First-principles data

## C5 Hf3 Nb2 (space group C2/m), S replacing C (site 3 of 3), 1 in 15
r²SCAN results
DOS within ~0.4 eV of EF: 0.256 states/eV per atom

## Ga5 In2 P7 (space group Imm2), Pb replacing In, 1 in 4
GGA-PBEsol results
lattice parameter a: 3.931 angstrom
b: 28.00 angstrom
length of lattice vector c: 5.552 angstrom
doped-site bond distance d_avg, averaged over the 4 nearest neighbours: 2.670 angstrom
relative change in mean atomic volume: 1.442 %

## ordered Si2.5Ge0.5N4 (space group I-4)
PET-OMat-S+D3(BJ) (machine-learned potential) results
Hill shear modulus: 146.6 GPa
Young's modulus (Voigt–Reuss–Hill average): 366.8 GPa
ΔE_mix vs. I-43d Ge3N4 and I-43d Si3N4: 4.405 meV/atom
Poisson's ratio (Voigt–Reuss–Hill average): 0.252
Vickers hardness (empirical model): 22.13 GPa
polycrystalline longitudinal sound velocity: 10.63 km s⁻¹

## ordered Cs0.5Li0.5Cl (space group P4/nmm)
GGA-PBEsol results
computed E_gap: 5.17 eV

## Br5 Cl4 Cs3 Mg3 (space group P-1)
GGA-PBEsol results
electron band mass: 0.37 m_e

## MoTaSTe3 (space group P3m1)
PBE+D3(BJ) results
remark: doubtful
DOS within ~0.4 eV of EF: 0.496 states/eV per atom

## Al1 As2 In2 P1 (space group Cm)
PBE+D3(BJ) results
hole eff. mass (directional harmonic avg.): 0.094 m_e

## F2 Fe2 O8 S1 Te1 (space group C2), Ni replacing Fe, 1 in 4
GGA-PBEsol results
lattice parameter a: 7.524 angstrom
b: 7.262 angstrom
length of lattice vector c: 7.510 angstrom
doped-site bond distance d_avg, averaged over the 6 nearest neighbours: 1.925 angstrom
relative change in mean atomic volume: -1.399 %

## C3 Nb1 Ta1 Ti1 (space group I4mm), neutral C vacancy defect (next to 1 Nb, 4 Ta and 1 Ti), 30-atom cell
LDA results
DOS within ~0.4 eV of EF: 0.308 states/eV per atom

## defect chalcopyrite CdIn2Te4 (space group I-4)
GGA-PBE results
remark: doubtful
direction-averaged optical dielectric constant: 9.772
n_avg (long-wavelength limit, mean over directions): 3.126

## HfSn2SSe5 (space group Cm), sheet, 1 layer
HSE06@PBE results
remark: doubtful
E_vac − E_VBM: 6.36 eV

## MgCr2O4 (space group I41/amd), neutral Cr vacancy, 28-atom cell
GGA-PBE results
computed widest gap in the density of states around EF: 0.826 eV
computed E_LUMO − E_HOMO: 0.000 eV
experiment: MgCr2O4 (Fd-3m): band gap = 2.98 eV (nanostructure)